{"compound": "Lu3CuO6", "space_group": "P-1", "method": "SevenNet-l3i5 (machine-learned potential)", "remark": "without LO-TO splitting", "highest phonon wavenumber at q = 0 (without LO–TO splitting) [cm^-1]": 625}
{"compound": "AgGeP", "space_group": "R3m", "method": "B1WC", "mean atomic volume [Å³ per atom]": 22}
{"compound": "CsCaH₂F", "space_group": "P4/mmm", "method": "DFT-HSE06", "remark": "doubtful: it includes the strain energy of another functional's geometry", "heat of formation [eV atom⁻¹]": -1.5}
{"compound": "In3AlAs3Sb", "space_group": "Pmm2", "method": "DFT (LDA)", "remark": "without LO-TO splitting", "highest phonon wavenumber at q = 0 (without LO–TO splitting) [cm^-1]": 328}
{"compound": "intermetallic CaAu₂AgZn₂", "space_group": "P3̄m1", "method": "PBEsol+D3", "heat of formation [eV atom⁻¹]": -0.5}
{"compound": "TiIr7", "space_group": "Fm-3m", "system": "+2% biaxial strain in the (001) plane", "method": "OFR2", "density of states N(E) averaged over approximately E_F ± 0.2 eV [states/eV per atom]": 0.646, "energy relative to the unstrained structure [meV/atom]": 20.05, "average in-plane normal stress (+ tensile, − compressive) [GPa]": 11.19}
{"compound": "intermetallic Ti₄Ta₄CrMo", "space_group": "P1̄", "system": "biaxial ε_∥ = -3.6%, (001) plane", "method": "r²SCAN+SOC", "density of states N(E) averaged over approximately E_F ± 0.2 eV [states/eV per atom]": 1.194, "energy relative to the unstrained structure [meV/atom]": 37.91, "average in-plane normal stress (+ tensile, − compressive) [GPa]": -10.25}
{"compound": "RbScO₂ (rubidium scandium oxide)", "space_group": "P6₃/mmc", "method": "BEEF-vdW", "mean atomic volume [Å³ per atom]": 15, "measured": "volume = 14.63 Å³/atom (diffraction)"}
{"compound": "intermetallic V₄Nb", "space_group": "R3̄m", "system": "under 12 GPa pressure", "method": "PET-OMAD-S (machine-learned potential)", "remark": "without LO-TO splitting", "highest phonon wavenumber at q = 0 (without LO–TO splitting) [cm^-1]": 261}
{"compound": "chalcopyrite AgInSe2", "space_group": "I-42d", "method": "DFT-PBEsol", "lowest ω_opt(Γ) (< 0 if imaginary) [cm^-1]": 26.08, "κ_L,c(300 K) [W/mK]": 1.325, "measured": "thermal conductivity = 0.99 W/(m K) (polycrystal, 300 K)"}
{"compound": "wurtz-stannite Ag₂CdSiS₄", "system": "biaxial ε_∥ = -1.2%, (010) plane", "method": "DFT-HSE06", "calculated smallest valence-to-conduction band gap at the same k-point [eV]": 2.251, "measured": "unstrained Ag2CdSiS4 (Pmn21): band gap = 2.56 eV (powder, diffuse reflectance)"}
{"compound": "intermetallic Sc₃Ni₂Zn", "space_group": "P4/mmm", "method": "MACE-MPA-0 (machine-learned potential)", "mean atomic volume [Å³ per atom]": 17}
{"compound": "Cd₂Sc₃InO₈ (cadmium scandium indium oxide)", "space_group": "R3̄m", "system": "biaxial ε_∥ = -3.6%, (0001) plane", "method": "DFT-PBEsol", "lowest ω_opt(Γ) (< 0 if imaginary) [cm^-1]": 78.81, "mean clamped-ion dielectric constant": 4.668, "directionally averaged long-wavelength refractive index": 2.160, "birefringence (n_e − n_o)": 0.086}
{"compound": "Ir2CuAl", "space_group": "Fm-3m", "method": "DFT (LDA)", "heat of formation [eV atom⁻¹]": -0.3}
{"compound": "Bi₃O₄Br", "space_group": "P4/mmm", "method": "PBEsol+D3", "C13 [GPa]": 39.53, "C33 [GPa]": 85.78, "C44 [GPa]": 28.38, "Voigt-Reuss-Hill Poisson ratio ν_VRH": 0.290, "longitudinal sound velocity v_l (polycrystalline) [km s⁻¹]": 3.655, "transverse acoustic velocity v_T in polycrystalline form [km s⁻¹]": 1.989}
{"compound": "intermetallic WCu₆Sn", "space_group": "P4/mmm", "method": "DFT-r2SCAN", "density of states N(E) averaged over approximately E_F ± 0.2 eV [states/eV per atom]": 0.348}